Q: What does HISS give for the (010) surface plane of CuCd2InSe4 (No. 8) (thickness t = 6.3 Å)?
A: The calculated band-gap energy is 1.8 eV.
When bulk CuCd2InSe4 (alloy, F-43m) is measured, the band gap is 1.05 eV.

Task: estimate the HSE06 result for the (11-20) surface plane of Zr2TiNbN4 (No. 187) (thickness t = 4.6 Å).
Answer: calculated band-gap energy 0.0 eV

Q: What does r²SCAN give for the (100) surface plane of NaZnAsO4 (No. 82) (thickness t = 10.2 Å)?
A: The calculated band-gap energy is 3.2 eV.

Q: What does vdW-DF3-opt2 give for the (100) surface plane of YPdBi2 (No. 129) (thickness t = 9.2 Å)?
A: The calculated band-gap energy is 0.0 eV.

Q: What does r²SCAN+rVV10 give for the (11-20) surface of W2MoN3 (P-6m2) (4.3 Å film)?
A: The calculated band-gap energy is 0.0 eV.

Q: What does HSE06 give for L21 TaNi2Al?
A: The calculated band-gap energy is 0.0 eV.
Measurements on it find a band gap of 0 eV (Heusler, a metal, no gap).

Q: What does PBEsol give for the (001) surface plane of Ni4Au2Si7 (No. 12) (thickness t = 7.5 Å)?
A: The calculated band-gap energy is 0.0 eV.

Q: What does PBEsol give for the (110) surface of Ca2Au3Al4Si2 (Cmmm) (8.1 Å film)?
A: The calculated band-gap energy is 0.0 eV.